Computed values

Calculations on orthorhombic InSc6YN8 in Pmm2 with HSE yield a calculated electronic band gap of 1.26 eV.

Calculations on Ba2ZrTiO6 in P4mm (-3% biaxial strain in the (110) plane, other dimensions held) with rev-vdW-DF2 yield a calculated electronic band gap of 2.46 eV. Measurements on unstrained Ba2ZrTiO6 (alloy, Pm-3m) find a band gap of 3.3 eV (diffuse reflectance).

With GGA-PBE, we obtain for tetragonal Cd2SSe in P-4m2 (-1.5% biaxial strain in the (110) plane) a calculated electronic band gap of 0.68 eV.

With r²SCAN+D4, we obtain for monoclinic Mg7HgTe8 in Pm a calculated electronic band gap of 1.74 eV.